Simulation summary

Cd5Zn5S2Te8 (Cm) | r²SCAN+rVV10 | theoretical band gap 0.71 eV
enargite-type copper selenophosphate, +1% equibiaxial strain in (100), other strain components zero | HSEsol | theoretical band gap 1.01 eV; vs experimental value: unstrained Cu3PSe4 (Pmn21): band gap 1.35 eV (optical band gap)